Calculated properties

According to PBEsol+D3(BJ), zinc-blende BP (F-43m) has an energy relative to wurtzite of -9.40 meV atom⁻¹.
At the r2SCAN+SOC level, A15 GaNb3 shows an electronic density of states near the Fermi level (within about 0.2 eV) of 1.414 states/eV per atom.
At the HSE06 level, AlGaPSb (No. 25) (-1.2% axial strain in the [010] direction) (remark: doubtful: the step to a band edge, which was taken from another method's bands, may not hold here) shows a computed bandgap of 0.9 eV.
According to PBEsol, Rb2PtC2 (rubidium platinum carbide) (No. 164) ((0001) in-plane biaxial strain of +3%) has a lattice parameter a of 5.511 angstrom, a unit-cell edge length c of 5.181 angstrom, a crystal density of 4.753 g/cm3, a mean nearest-neighbor separation of 2.193 angstrom, a shortest Pt–X distance (X in the first shell) of 1.951 angstrom and a longest Pt–neighbour distance in the first coordination sphere of 1.951 angstrom. Experimentally, unstrained Rb2PtC2 (P-3m1) has a = 5.369, c = 5.224 Å (diffraction).
At the PBEsol level, IrCuIn2 intermetallic (No. 123) shows a frequency of the lowest Γ-point optical mode (negative values denote imaginary frequencies) of 93.21 cm^-1.
At the mBJ level, perovskite potassium magnesium hydride (-2.25% axial strain in the [111] direction) shows a harmonic average of the effective mass of holes over crystal directions of 1.112 mₑ.
At the PBEsol level, Ta2PtAl5 (P4/mmm) shows a B_0 of 152 GPa.
According to PBEsol, TiHfC2 (titanium hafnium carbide) (No. 141) has an E_f of -0.9 eV/atom.